Relaxed structures from a DFT study of interstitial Mo in Pb2ZrTiO6 (R3m)

They can include metastable forms and reference structures, such as a clean host or a free molecule. Learned potentials proposed many of the starting structures, and made any amorphous part.

A periodic cell (MoO36Pb12Ti6Zr6, charge +4, atomic moments summing to 1.8 μB), relaxed in r2SCAN with forces of up to 0.17 eV/Å left:
61
Lattice="5.7339 -6.621 -4.7477 -2.867 8.2762 -4.7477 5.7339 6.621 4.7477" pbc="T T T"
O 4.266 2.365 -7.589
Ti 3.015 1.681 -6.325
O 5.884 -1.555 -5.302
O 2.94 3.379 -5.341
O 4.321 0.889 -5.189
O 4.411 5.966 -5.151
O 7.254 6.053 -5.245
O 1.386 5.87 -5.146
O 4.45 -3.941 -5.025
Pb 5.758 3.165 -4.899
Pb -0.004 4.013 -4.514
Zr 2.945 5.016 -3.962
Zr 8.57 5.047 -3.947
Zr 5.611 -0.084 -3.818
O 7.022 4.172 -2.95
O 7.266 8.831 -2.953
O 7.298 -0.819 -2.87
O 1.488 9.027 -2.876
O 4.223 9.048 -2.924
O 4.249 -1.155 -2.805
Pb 8.422 1.489 -2.829
O 5.818 1.719 -2.769
O 1.43 4.117 -2.811
O 4.375 4.125 -2.786
Pb 5.74 6.151 -2.801
O 2.842 6.712 -2.76
Pb 5.436 -3.391 -2.574
O 0.124 1.677 -2.584
Pb 2.593 1.839 -2.62
O 8.565 6.54 -2.538
Pb 0.081 6.734 -2.43
O 5.947 10.912 -2.387
Mo 5.798 8.865 -1.663
Ti 8.559 -1.65 -1.613
Ti 2.788 8.351 -1.559
Ti 2.808 -1.449 -1.531
Ti -0.026 3.341 -1.45
Ti 5.646 3.255 -1.523
O 8.726 0.128 -0.719
O 2.908 0.118 -0.632
O 7.241 2.754 -0.576
O 5.864 5.101 -0.644
O 4.441 7.775 -0.587
O 2.745 10.042 -0.629
O 1.557 2.695 -0.501
Pb 8.417 5.071 -0.53
O 7.103 7.772 -0.519
O 4.418 2.565 -0.383
O 1.491 7.55 -0.432
O 4.41 12.478 -0.403
Pb 2.692 4.956 -0.258
Pb 5.607 -0.092 -0.091
Zr 8.541 1.739 0.506
Zr 5.731 6.658 0.815
Zr 2.808 1.719 0.852
O 4.252 5.831 1.839
O 7.254 5.671 1.886
O 3.017 3.393 2.024
O 4.36 10.735 2.009
Pb 5.579 3.326 2.157
Pb 5.526 6.615 4.32
